Experiment gives SiTe (amorphous) an optical gap of 1.24 eV (mobility edge to mobility edge transition, pump-probe reflectivity). Within HSE, silicon monotelluride (space group Cm, monoclinic) is found to have a computed smallest direct band-gap energy E$_{g}$,dir of 1.27 eV, a computed E$_{g}$ (with SOC) of 0.93 eV and a computed lowest direct bandgap including spin-orbit interaction of 1.19 eV.

NaLiMoBr$_{6}$ (space group P$\bar{3}$1c, trigonal) was studied in HSE, where its computed smallest direct band-gap energy E$_{g}$,dir equals 1.20 eV.

Within HSE, Na7O2At3 (space group I4/mmm) is found to have a computed smallest direct band-gap energy E$_{g}$,dir of 2.82 eV, a computed E$_{g}$ (with SOC) of 2.53 eV and a computed lowest direct bandgap including spin-orbit interaction of 2.53 eV.

RbKUCl$_{6}$ (space group P$\bar{3}$1c, trigonal) was studied in HSE, where its computed smallest direct band-gap energy E$_{g}$,dir equals 3.33 eV.

Within HSE, BaPbSi2O6 (space group Cmcm) is found to have a computed smallest direct band-gap energy E$_{g}$,dir of 5.61 eV, a computed E$_{g}$ (with SOC) of 4.95 eV and a computed lowest direct bandgap including spin-orbit interaction of 5.24 eV.

When SrZnO2 (Pnma) is measured, the band gap is 3.95 eV (nanostructure, optical absorption edge). Within HSE, strontium zincate (space group R$\bar{3}$m, rhombohedral) is found to have a computed smallest direct band-gap energy E$_{g}$,dir of 4.50 eV and a computed E$_{g}$ (with SOC) of 3.84 eV.

LaGaSe$_{2}$ (space group C2, monoclinic) was studied in HSE, where its computed smallest direct band-gap energy E$_{g}$,dir equals 1.62 eV and its computed E$_{g}$ (with SOC) equals 0.46 eV.

KU(PO$_{4}$)$_{2}$ (space group R$\bar{3}$, rhombohedral) was studied in HSE, where its computed smallest direct band-gap energy E$_{g}$,dir equals 4.03 eV.